PET-OMat-S (machine-learned potential) gives Zn2SiO4-III (space group Pnma) (+1% biaxial strain in the (010) plane) a strain energy of 1.035 meV/atom and a half-trace of the in-plane stress tensor (compression negative) of 1.297 GPa. r2SCAN gives ScAgGa (space group No. 44) an E_form of -0.5 eV per atom. HSEsol gives MgAg5 (space group No. 189) a calculated E_gap of 0.0 eV. HSE06 predicts that Ga3AlPAs3 (space group No. 156) has an E_form of -0.5 eV per atom. r2SCAN+rVV10 predicts that Mn2AuGe (space group P4/mmm) has an E_form of -0.2 eV per atom. PBEsol predicts that BaSr2ZnSi2O8 (space group No. 164) (under biaxial strain of -2.25% in the (11-20) plane, other dimensions fixed) has a softest optical mode frequency at q = 0 (negative if unstable) of -26.99 cm^-1, an ε∞ (isotropic average) of 3.595 and a long-wavelength refractive index n∞ averaged over polarisation directions of 1.896. r2SCAN predicts that Cu2SiS3 (space group No. 44) (-2.25% biaxial strain parallel to (010)) has a volume per atom of 17 Å³/atom. PBEsol predicts that Ti2WNi (space group Fm-3m) (+1.5% uniaxial strain along [001], other dimensions held) has a density of states within about 0.2 eV of the Fermi energy of 0.504 states/eV per atom, a Fermi-surface average of vF of 3.050 10⁵ m/s, a strain energy of 2.971 meV/atom and a uniaxial stress (+ tensile, − compressive) of 4.322 GPa. r2SCAN predicts that Pd2AgB (space group No. 160) has an a-axis lattice constant of 3.097 Å, a c-axis length of 20.33 Å, a density of 9.784 g/cm3 and an avg. NN distance rNN of 2.307 Å. HSE06 gives LuScB2O6 (space group R-3) (+1% uniaxial strain along [0001]) a volume per atom of 11 Å³/atom. RPA@r2SCAN gives LiRhNiIn (space group F-43m) an E_form of -0.3 eV per atom. PBEsol gives RaSrSTe (space group No. 160) (remark: without LO-TO splitting) a highest optical phonon frequency at Γ of 175 cm^-1. rMS-RPBEl gives orthorhombic osmium diboride a density of states within about 0.2 eV of the Fermi energy of 0.199 states/eV per atom. B1WC predicts that BeAu2SnS4 (space group No. 82) has a calculated lowest direct bandgap of 0.907 eV. PET-MAD-S 1.6 (machine-learned potential) gives wurtzite aluminum arsenide (space group No. 186) (under uniaxial strain of +1.2% in the [0001] direction) a volume per atom of 23 Å³/atom. In experiments on unstrained AlAs (F-43m), the volume is 22.67 Å³/atom (diffraction). PBEsol gives B4AsN3 (space group No. 215) an enthalpy of mixing ΔH_mix from the F-43m end members BN and BAs of 671.8 meV/atom. PBEsol gives zincblende magnesium selenide (+1% biaxial strain parallel to (110)) a strain energy of 1.183 meV/atom and a half-trace of the in-plane stress tensor (compression negative) of 0.751 GPa. rVV10 gives AlBr2I (space group No. 2) (under 6 GPa) (remark: without LO-TO splitting) a highest optical phonon frequency at Γ of 425 cm^-1. HSE06 predicts that zeta′-Au5Sn (under uniaxial strain of +1.5% in the [0001] direction) (remark: without LO-TO splitting) has a highest optical phonon frequency at Γ of 124 cm^-1. HSE06 predicts that Ti2WSi2 (space group P4/mbm) has a density of states within about 0.2 eV of the Fermi energy of 0.281 states/eV per atom. PBEsol+DMFT gives Zr3VC2N2 (space group P-6m2) a largest lasting magnetic moment of any d shell in the paramagnetic regime of 0.086 Bohr magnetons, a largest instantaneous d-shell moment m_inst of 1.732 Bohr magnetons and a mass enhancement m*/m of 1.053. OFR2 predicts that ReCrB2 (space group No. 38) has a density of states within about 0.2 eV of the Fermi energy of 0.611 states/eV per atom and a Fermi-surface average of vF of 4.204 10⁵ m/s. vdW-DF-C09 gives AlB2N3 (space group No. 36) (+3% biaxial strain parallel to (001)) a calculated E_gap of 4.2 eV. LDA predicts that RhSn2 (space group Fm-3m) (remark: without LO-TO splitting) has a highest optical phonon frequency at Γ of 166 cm^-1. r2SCAN+D3(BJ) predicts that La2TeSeS (space group P2/m) has a calculated E_gap of 1.5 eV. LDA predicts that Rb2TiBr2Cl4 (space group I4/mmm) (remark: doubtful) has a CBM effective mass of 2.05 m0. PBEsol predicts that CuInSe2 (space group P3m1) has an E_form of -0.3 eV per atom. Experimentally, CuInSe2 (I-42d) has a formation enthalpy of -200 kJ/mol. PET-MAD-S 1.6 (machine-learned potential) gives Pt2IBr3 (space group No. 1) (-3% biaxial strain parallel to (001)) a volume per atom of 30 Å³/atom. HSE06 gives Ca2HgO3 (space group No. 166) a calculated lowest direct bandgap of 3.929 eV. PBEsol gives Au2S (space group Pn-3m) a volume per atom of 24 Å³/atom. In experiments on Au2S (Pn-3m), the volume is 21.09 Å³/atom (diffraction). RS-DDH predicts that Al3BN4 (space group No. 215) (under 4.5 GPa) has a calculated lowest direct bandgap of 5.174 eV. r2SCAN predicts that Ga7AlN8 (space group No. 156) has a softest optical mode frequency at q = 0 (negative if unstable) of 62.71 cm^-1, an isotropic average of the lattice thermal conductivity tensor at 300 K of 152.8 W m⁻¹ K⁻¹, an in-plane (⊥ c) lattice thermal conductivity at 300 K of 177.7 W m⁻¹ K⁻¹, a κL along the c axis at 300 K of 103.1 W m⁻¹ K⁻¹ and a mean phonon thermal conductivity κph at 300 K, excluding phonon-isotope scattering of 176.6 W m⁻¹ K⁻¹.